First-principles data

FeLiF4 (Cmmm) | DFT (PBE) (remark: not the ground state) | Debye temperature derived from elastic moduli: 436.7 K
Al5Cu4Ag (Cm), neutral Va_Cu (next to 2 Ag, 7 Al and 3 Cu), 30-atom cell, chemical potentials of the pure elements | PET-OMAD-S (machine-learned potential) | E_f: 0.82 eV
GeSi2N4 (I-42d), neutral Ge_Si, 28-atom cell, chemical potentials of the pure elements | DFT (r2SCAN) (remark: doubtful: it includes the strain energy of another functional's geometry) | E_f: 2.43 eV
SnZrS3Se (P3m1), neutral Va_S (site 1 of 3), 24-atom cell, chemical potentials of the pure elements | PBE+D3(BJ) | E_f: 1.85 eV
SnCs2BrI5 (I4mm), Sb_Sn, on 1 of 4 sublattice sites | PBE0 | calculated width of the largest electronic gap close to EF: 1.544 eV | calculated energy separation between the highest filled and lowest empty states: 0.385 eV | highest spin magnetic moment among all atomic sites: 0.094 Bohr magnetons [experiment: SnCs2BrI5 (alloy, Fm-3m): band gap = 1.38 eV (film, optical absorption edge)]
GaMn, thin film exposing the (110) face, t_film ≈ 9 Å, surface ∥ parent {100}_cubic, outermost Ga → Al | DFT (LDA) | near-Fermi-level density of states (DOS, window half-width ≈ 0.2 eV): 0.678 states/eV per atom | electron spin polarization in an energy window around EF: -7.35 % | highest spin magnetic moment among all atomic sites: 2.306 Bohr magnetons
Co2Cu (P-3m1), (11-20) surface, 6.2 Å film | MEAM (force field) | γ_surf: 1.86 J/m2
lutetium arsenate (LuAsO4) (I41/amd), neutral Va_Lu, 48-atom cell, chemical potentials of the pure elements | DFT (PBEsol) | E_f: 15.98 eV
IrRu3O8 (P2/m) | DFT (PBEsol) | near-Fermi-level density of states (DOS, window half-width ≈ 0.4 eV): 0.581 states/eV per atom
laurionite-type HPbOBr, (100)-oriented surface, 3.6 Å thin film | DFT (LDA) | ionisation energy: 6.25 eV
ordered Cd0.5Zn0.5Se (P3m1), (11-20)-oriented surface, 6.1 Å thin film | DFT (LDA) | ionisation energy: 6.02 eV
SnSi2Ge3 (Imm2), (010)-oriented surface, H-terminated 6.0 Å slab | HSE06@PBE | calculated band gap: 1.69 eV
MgZnGe4O10 (Amm2) | DFT (PBE) | calculated band gap: 1.66 eV
Ge3C (P3m1) | PET-OMat-S (machine-learned potential) | E_f: 0.55 eV atom⁻¹
CoNiAlAs (Pmc21), (010) surface, 17.1 Å film | MACE-MPA-0 (machine-learned potential) | γ_surf: 1.77 J/m2
GeSiO4 (Cmmm) | PET-OMAD-S (machine-learned potential) | atomic volume: 8.6 Å3/atom